Calculated properties

compound, symmetry, method, V/N [Å3/atom], lab value
η-Ti3N2, -, HSE12, 10.9, -
tetragonal BaPdGeSi2, No. 107, rev-vdW-DF2, 21.1, -
As2Se3, R-3m, PET-OMAD-S+D3(BJ) (machine-learned potential), 21.2, As2Se3 (P21/c): volume 25.93 Å³/atom (diffraction)
rhombohedral SrPb3S4, No. 166, SevenNet-0 (machine-learned potential), 27.4, -